Simulation summary

Calculations on BaTi2O5(010) surface (C2) with r²SCAN yield a surface formation energy of 0.9 J m-2.
With r²SCAN, we obtain for SrSc3HfInCON(010) surface (Cmcm) a surface formation energy of 0.3 J m-2.
Calculations on Pb3TiO5 (Pmc2_1) with r²SCAN yield a shear modulus μ of 28 GPa and a Young's modulus (Y) of 65 GPa.
With a hybrid's calculation of manganese's light (HSE06 ΔSCF on r2SCAN+U's structure, scaled to measurement), we obtain for Cs2SrBr4 (Cmce) a luminescence energy of divalent manganese of 2.16 eV.
With r²SCAN, we obtain for Ta15C13(130) surface (Immm) an E_vac − E_F of 3.6 eV.
With r2SCAN+rVV10, we obtain for Ge34Sb5 (P-1) a B_0 of 62 GPa.
With r²SCAN, we obtain for GaAl2N3 (P3m1) a formation energy per atom of -1.3 eV/atom.
Calculations on the (010) surface of LaTaO4 (C2/c) (against: SiC) with r²SCAN yield an ionisation potential from a semi-local functional of 7.15 eV and a semi-local DFT electron affinity (EA) of 2.52 eV.
With r²SCAN, we obtain for LiCo3B2 (P6/mmm) a theoretical E_gap of 0.0 eV.
Calculations on NaBC7 (P2/m) with r²SCAN yield a magnetic moment of 0.0 μB/atom.
With r2SCAN+U, we obtain for NiAlCrGeO6 (R3) a D_calc of 5.46 g/cm³.
Calculations on Ca4LaAsTe4 (I4/m) with r2SCAN+rVV10 yield a magnetic moment of 0.0 μB/atom.